RuO2 (P42/mnm) by PBE → volume 10.7 Å³/atom; vs measured: volume 10.46 Å³/atom (diffraction)
ZnO (zinc monoxide) by LDA → volume 11.4 Å³/atom; vs measured: volume 11.90 Å³/atom (298 K, diffraction)
NaTa3O8 (Pmmn), uniaxial strain ∥ [010]: -2.4% by PBEsol → mean electron effective mass 1.07 m_e
Pb2GaNbO6 (P4/mmm), (100) biaxial strain, ε = -0.5% by PBEsol → hole mass (harmonic mean over directions) 0.443 m_e, energy relative to the unstrained cell 0.783 meV/atom, mean in-plane stress, positive in tension -1.702 GPa
cubic calcium titanium trioxide (Pm-3m) by PBEsol → computed band gap 1.92 eV; vs measured: CaTiO3 (orthorhombic perovskite, Pnma): band gap 3.5 eV
Sr2HfSnO6 (I4/m), -3% uniaxial strain along [110] by PBE0@PBE → computed smallest direct gap 6.489 eV
ZrPtS2Se2, nanosheet, +1.6% in-plane biaxial strain by PBE → energy relative to the unstrained cell 4.528 meV/atom, mean in-plane stress, positive in tension 1.201 N/m
SnSi5 (Imm2) by PBEsol → bulk modulus 82 GPa
Al2BN3 (P63mc) by PBE → mean electron effective mass 0.50 m_e
ordered Ge1.5Sn1.5N4 (P-6), at 10 GPa by PET-OMat-S (machine-learned potential) → volume 13.3 Å³/atom
PdCd3 (Pm-3m) by r²SCAN → density of states within about 0.2 eV of the Fermi level 0.291 states/eV per atom, mean Fermi velocity 12.63 10⁵ m/s
Ru4PdNi3Si4 (Pm), uniaxial strain ∥ [010]: +0.5% by PET-OMat-S (machine-learned potential) → energy relative to the unstrained cell 0.205 meV/atom, uniaxial stress, positive in tension 1.059 GPa